{"compound": "C15 ZrCo₂", "expt.": "volume = 13.89 Å³/atom (diffraction)", "method": "rVV10", "atomic volume [Å3/atom]": 13.9}
{"compound": "Tl2S", "space_group": "R3", "expt.": "volume = 28.71 Å³/atom (diffraction)", "method": "DFT (r2SCAN)", "atomic volume [Å3/atom]": 30.7}